Computed values

Formula; Symmetry; experiment; Functional; Remark; Result
orthorhombic K2CrO4 (potassium chromate(VI)); Pnma; formation enthalpy = -2.0783 eV/atom (298 K); r2SCAN+D3; -; E_f -2.18 eV/atom
Sr2CuO2Cl2; I4/mmm; ordered moment = 0.34 μB (for Cu, neutron scattering); B3LYP; -; spin magnetic moment μS on the copper atom 0.62 Bohr magnetons
Mn7SiO12; I41/acd; -; MS2; -; magnetization M 0.15 μB per atom
α-molybdic oxide; -; -; PBEsol; the highest polar mode's; TO phonon wavenumber at the Brillouin zone centre 1037 cm-1
Ca3WO6; P21/c; volume = 12.91 Å³/atom (diffraction); vdW-DF3-opt2; -; V/N 12.8 Å^3/atom
MnAl2O4 spinel; Fd-3m; bulk modulus = 200 GPa (single crystal, Brillouin scattering); rVV10; -; bulk modulus B 180 GPa
A15 niobium-germanium; Pm-3n; volume = 17.25 Å³/atom (diffraction); revTPSS; -; V/N 16.7 Å^3/atom
ilmenite magnesium metatitanate; -; formation enthalpy = -1570 kJ/mol (298 K, Kubaschewski's thermochemical tables); MACE-MPA-0 (a learned potential that was trained on PBE), at its own relaxed structure and not DFT's; -; E_f -2.90 eV/atom